DFT results

Q: What does SevenNet-l3i5 (machine-learned potential) give for Hf2VCr2N5 [R3m, #160]?
A: The volume is 10 Å³/atom.

Q: What does MACE-MPA-0+D3(BJ) (machine-learned potential) give for C2H6Zn [P21/c, #14] (at 8 GPa) (remark: doubtful: it relaxed to a cell whose proportions differ from the given one's by over 8%)?
A: The volume is 8 Å³/atom.

Q: What does PET-OMat-S (machine-learned potential) give for SrCaFeN2 [C2/m, #12] (-1.5% uniaxial strain along [100])?
A: The volume is 17 Å³/atom.

Experimentally, unstrained SrAg2Si2 (I4/mmm) has a volume of 20.11 Å³/atom (diffraction).
Task: estimate the r2SCAN result for SrAg2Si2 [I4/mmm, #139] (+1% biaxial strain in the (001) plane).
Answer: volume 20 Å³/atom

Q: What does r2SCAN give for AuGaSe2 [P42/m, #84]?
A: The volume is 31 Å³/atom.

Q: What does PBEsol give for Mg2Pb2SSe3 [P3m1]?
A: The volume is 31 Å³/atom.

Q: What does HSE06 give for stannite Cu2CdSiTe4?
A: The volume is 28 Å³/atom.

Task: estimate the PBEsol result for Pt4Cu3AgSb8 [P-3m1].
Answer: volume 20 Å³/atom